Calculated properties

A15 Cr3Si, -3% biaxial strain parallel to (111); DFT-PBEsol (remark: without LO-TO splitting); highest-frequency Γ mode without LO–TO splitting: 462 cm⁻¹
MoRu3Ge2 (#123); SG4 (remark: without LO-TO splitting); highest-frequency Γ mode without LO–TO splitting: 267 cm⁻¹
GaAl3AsSb3 (P3m1); optB88-vdW (remark: without LO-TO splitting); highest-frequency Γ mode without LO–TO splitting: 339 cm⁻¹
CdZn4Se2Te3 (#160); Stillinger-Weber (force field) (remark: without LO-TO splitting); highest-frequency Γ mode without LO–TO splitting: 306 cm⁻¹
rock salt ZnO (#225); DFT (LDA) (remark: without LO-TO splitting); highest-frequency Γ mode without LO–TO splitting: 251 cm⁻¹ [experiment: ZnO (P63mc): highest zone-centre phonon = 552 cm⁻¹ (the silent B1 mode, at 10 K, by inelastic neutron scattering, on a single crystal)]
CsScS2 (#166); DFT (LDA) (remark: without LO-TO splitting); highest-frequency Γ mode without LO–TO splitting: 332 cm⁻¹
Ga2PN (#123), -2.4% biaxial strain parallel to (001); PET-OMAD-S (machine-learned potential) (remark: without LO-TO splitting); highest-frequency Γ mode without LO–TO splitting: 376 cm⁻¹
LaAg3Ga (#107); DFT-PBEsol (remark: without LO-TO splitting); highest-frequency Γ mode without LO–TO splitting: 204 cm⁻¹
Rh2CuAl (I4/mmm), on the lattice of Pt2CuAl; HISS (remark: without LO-TO splitting); highest-frequency Γ mode without LO–TO splitting: 259 cm⁻¹
α-CdSO4; DFT-r2SCAN (remark: without LO-TO splitting); highest-frequency Γ mode without LO–TO splitting: 1110 cm⁻¹
double perovskite K2LiAlH6, ε_biax = +1.6% in the (001) plane, all other strains zero; r2SCAN+D3(BJ)-ATM (remark: without LO-TO splitting); highest-frequency Γ mode without LO–TO splitting: 1512 cm⁻¹
Tl2SiCl6 (#225); PET-OMat-S (machine-learned potential) (remark: without LO-TO splitting); highest-frequency Γ mode without LO–TO splitting: 387 cm⁻¹